Calculated properties

At the GW (G₀W₀@PBEsol) level, TlAsF6 (R-3) (+1.5% biaxial strain in the (11-20) plane) shows a theoretical direct band gap of 8.888 eV.

At the mTASK level, monoclinic TiZrHf2S8 (Pm) shows an electron effective mass m* of 0.77 m_0.

According to PET-OMAD-S (machine-learned potential), tetragonal Ir2NbTaLa (I-4m2) has a bulk modulus of 157 GPa.

At the rVV10 level, triclinic Sb3AsO4F4 (P1) (remark: doubtful) shows an electron effective mass m* of 0.71 m_0.

According to LDA, monoclinic Zr6Mo2TiN3 (C2/m) (remark: doubtful: it includes the strain energy of another functional's geometry) has a ΔH_f of -1.0 eV/atom.

According to GGA-PBEsol, Cd2PtAg (Pmmm) has a bulk modulus of 127 GPa.

According to HSE06, tetragonal PdRh (P4/mmm) (on the lattice of RhNi) has a theoretical VBM–CBM gap of 0.0 eV.

According to r2SCAN+SOC, ZrIr (Cmcm) has a theoretical VBM–CBM gap of 0.0 eV.

At the rev-vdW-DF2 level, orthorhombic TiCdAg2S2Te2 (Fmm2) shows a mean atomic volume of 28 Å^3/atom.

According to BEEF-vdW, trigonal V2ZrBaO8 (P-3m1) has a lowest q = 0 optical phonon frequency ν_opt (minus sign if imaginary) of 15.35 cm⁻¹.

At the rev-vdW-DF2 level, HfPt8 (I4/mmm) shows a theoretical VBM–CBM gap of 0.0 eV.

At the optB88-vdW level, Mg4Zn3CdIn4 (P-43m) (remark: doubtful: it includes the strain energy of another functional's geometry) shows an enthalpy of mixing ΔH_mix from the F-43m end members MgZnIn and MgCdIn of 1.689 meV atom⁻¹.

According to GGA-PBEsol, rhombohedral Zn3BeS3Se (R3m) has a total (electronic + ionic) dielectric constant of 9.

According to r²SCAN, NaTlSSe (I212121) (remark: doubtful) has a relative permittivity ε_r (electronic contribution, averaged over directions) of 5.610 and a n_avg (long-wavelength limit, mean over directions) of 2.369.

According to HSE06, BiInS3 (P21/m) (+1.6% biaxial strain in the (010) plane) has a theoretical direct band gap of 2.378 eV. Experiment gives BiInS3 (Pnma) a band gap of 1.3 eV (film, 500 nm, optical absorption).

According to optB88-vdW, MgIrP (P-6m2) has an electronic density of states near the Fermi level (within about 0.2 eV) of 0.487 states/eV per atom.

At the GGA-PBEsol level, tetragonal AlSnY2C (P4/mmm) shows a theoretical VBM–CBM gap of 0.0 eV.

According to HSE06, trigonal Ga2Y3ScN6 (P3m1) has a mass density of 4.876 g/cm³, a mean nearest-neighbor separation of 2.059 Å, an a-axis lattice constant of 3.603 Å, a cell parameter along the c axis of 16.21 Å and an average distance from the Y site to its 4 nearest neighbors of 2.212 Å.

According to LDA, orthorhombic Mg2SO (Cmmm) (remark: without LO-TO splitting) has a highest optical phonon frequency at Γ of 557 cm⁻¹.

At the PBEsol+D3(BJ)-ATM level, Ba2SrCaTe4 (Cmmm) shows a relative permittivity ε_r (electronic contribution, averaged over directions) of 6.650 and a n_avg (long-wavelength limit, mean over directions) of 2.579.

At the r²SCAN level, tetragonal ZnP2 (I4122) shows a reciprocal of the direction-averaged inverse hole effective mass of 0.265 m_0. In the lab, ZnP2 (P21/c) shows a hole mass of 4.27 m_e (along a, exciton reflectivity and transmission spectra).

According to PET-MAD-S 1.6 (machine-learned potential), cubic GaAgZr2 (Fm-3m) has a mean atomic volume of 19 Å^3/atom.

At the r²SCAN level, trigonal Al3GaIn2As6 (P3m1) shows a mean atomic volume of 25 Å^3/atom.

At the r²SCAN level, orthorhombic Al2InAs3 (Imm2) (at 2 GPa) shows an a-axis lattice constant of 4.070 Å, a length of lattice vector b of 12.21 Å, a cell parameter along the c axis of 5.766 Å, a mass density of 4.560 g/cm³, a mean nearest-neighbor separation of 2.459 Å and a min. As–1NN distance of 2.428 Å.